Simulation summary

compound	symmetry	system	method	remark	result	measured
W2Se3Te	#8	vanadium replacing tungsten (site 1 of 3), 1 in 8	PBE	doubtful: it includes the strain energy of another functional's geometry	energy of substitution -0.42 eV	-
GaAl3O6	#146	fluorine replacing oxygen (site 1 of 2), 1 in 24	SevenNet-l3i5 (machine-learned potential)	-	energy of substitution 0.99 eV	-
InAlPSb	P3m1	(11-20) surface, 8.5 Å film	PET-OMat-S (machine-learned potential)	-	surface formation energy 0.23 J/m^2	-
BaRhAgAs2	I-4m2	(100) surface, 6.7 Å film	PBE	-	mean density of states in a window of roughly ±0.2 eV centred on E_F 0.459 states/eV per atom	-
2H-SnS2	P-3m1	sheet, 1 layer	r²SCAN+D3(BJ)	-	CBM effective mass 0.37 m0	-
YScN2	#123	-	HSE06	-	calculated direct band gap 1.014 eV	-
Cu3Au-type AuAg3 (111)	-	9.6 Å film	PBE	-	surface formation energy 0.76 J/m^2	-
BaZrO3 (100)	#140	11.9 Å film	PBEsol	-	electron affinity (EA) 2.47 eV	-
orthorhombic PdS2	-	free-standing 2D crystal, 4 layers	r2SCAN	-	VBM depth below vacuum 5.13 eV	-
3R-MoSSe	-	free-standing 2D crystal, 1 layer	PBE+D3(BJ)	-	calculated band gap E_g 1.68 eV	MoSSe (P3m1): optical gap = 1.68 eV (film, 1 layer, photoluminescence)
OsO2	P42/mnm	-	LDA	-	mean density of states in a window of roughly ±0.4 eV centred on E_F 0.560 states/eV per atom	-
Al8Te4SeS3	-	neutral Al vacancy (site 3 of 4) in a sheet, 32-atom cell, from the pure elements	r2SCAN	-	defect formation enthalpy ΔH_f 1.42 eV	-
NbMoAs4	C2/m	(100) surface, 4.2 Å film	PBEsol	-	WF 4.27 eV	-
TiCrCl6	#5	free-standing 2D crystal, 2 layers	rev-vdW-DF2	-	VBM depth below vacuum 5.42 eV	-
CaPd2Si2	#139	-	PBE+D2	-	mean density of states in a window of roughly ±0.2 eV centred on E_F 0.517 states/eV per atom	-
Bi2O2Se	I4/mmm	neutral Li interstitial, 25-atom cell	PBE	-	maximum host-atom displacement 0.812 angstrom	-
TaWCo6	#187	-	vdW-DF2	-	mean density of states in a window of roughly ±0.4 eV centred on E_F 0.897 states/eV per atom	-
L12 MgAg3 (111)	-	7.1 Å film	WC	doubtful: it includes the strain energy of another functional's geometry	surface formation energy 0.99 J/m^2	-
AlBN2	Cm	Zn substituting for B (site 3 of 3), 16.7% Zn	mBJ	-	largest atomic spin magnetic moment 0.267 μ_B	-
Cu2S3O12	#148	-	PBE	-	unit-cell parameter a 8.264 angstrom; c 22.80 angstrom	-
HfZrGe2O8	#82	neutral germanium-site vacancy (site 1 of 2), 24-atom cell	PBEsol	-	total spin magnetic moment of the cell 4 μ_B; largest atomic spin magnetic moment 0.633 μ_B	-
SnGeHf2O6	-	free-standing 2D crystal	optB88-vdW	doubtful	VBM depth below vacuum 5.99 eV	-
bcc Fe (001)	-	7.1 Å film	PBEsol	-	mean density of states in a window of roughly ±0.2 eV centred on E_F 1.030 states/eV per atom; spin polarisation near the Fermi level -52.26 %; largest atomic spin magnetic moment 3.112 μ_B	-
HfNb2CN2 (010)	#44	8.8 Å film	PET-OMat-S (machine-learned potential)	-	surface formation energy 1.24 J/m^2	-